First-principles data

We ran DFT-PBEsol on rhombohedral RuCo3Ag (R3m, no. 160) (at 4 GPa) and found that its volume is 12.2 A^3/atom.

We ran DFT-PBEsol on chalcopyrite CuGaS2 (I-42d, no. 122) (-2% uniaxial strain along [110]) and found that its volume is 18.4 A^3/atom. Experiment gives unstrained CuGaS2 (I-42d) a volume of 18.75 Å³/atom (diffraction).

When trigonal Ir2Ga2Sn (P-3m1, no. 164) is calculated with DFT-PBEsol, the volume is 17.2 A^3/atom.

We ran DFT-r2SCAN on orthorhombic La4NiPdN4 (Cmmm, no. 65) (+3.6% biaxial strain in the (001) plane) and found that its volume is 18.3 A^3/atom.